Simulation summary

MEAM (force field) gives AlN (under uniaxial strain of +1% in the [0001] direction) an energy relative to the unstrained cell of 0.788 meV/atom and a uniaxial stress, positive in tension of 2.458 GPa.
vdW-DF2 gives an ultrathin sheet of MnBi2Se2Te2 an electron effective mass of 0.11 electron masses.
Measurements on WSe2 (P63/mmc) find a volume of 20.26 Å³/atom (diffraction). LDA gives 2H-WSe2 a volume of 19 Å³ per atom.
PET-OMat-S (machine-learned potential) gives Ti5Co11 (P4mm) ((100) plane strained biaxially by +1.6%, remaining dimensions unchanged) an energy relative to the unstrained cell of 6.568 meV/atom and a mean in-plane stress, positive in tension of 5.311 GPa.
AM05 predicts that a sheet of Pd2SeTe has a theoretical band gap of 0.0 eV.
MACE-MPA-0 (machine-learned potential) predicts that SnSi4Ge5 (Imm2) (shear strain of +1.5% between the [001] and [100] directions) has an energy relative to the unstrained cell of 0.725 meV/atom and a shear stress of 0.676 GPa.
r2SCAN predicts that K2SnGeCl6 (Pm) has a volume of 30 Å³ per atom.
PBEsol predicts that SrZr3O6 (P4/mmm) has a density of states within about 0.2 eV of the Fermi level of 0.539 states/eV per atom.
Experiment gives unstrained FePS3 (monoclinic layered, C2/m) an ordered moment of 4.52 μB (single crystal, for Fe, 2 K, single-crystal neutron diffraction). LDA predicts that FePS3 (C2/m) (-2.4% biaxial strain parallel to (001)) (remark: not the ground state) has a largest spin moment on one atom of 0.000 μB and a mean in-plane stress, positive in tension of -5.104 GPa.
r2SCAN predicts that Pb2CGe (P3m1) (remark: doubtful) has a density of states within about 0.2 eV of the Fermi level of 0.308 states/eV per atom and a mean Fermi velocity of 4.298 10⁵ m/s.
LDA gives AlBNP (P3m1) (remark: without LO-TO splitting) a highest zone-center phonon of 895 cm⁻¹.
SevenNet-0 (machine-learned potential) gives SiGa (P63mc) (remark: doubtful: it relaxed to a cell whose proportions differ from the given one's by over 8%) a volume of 23 Å³ per atom.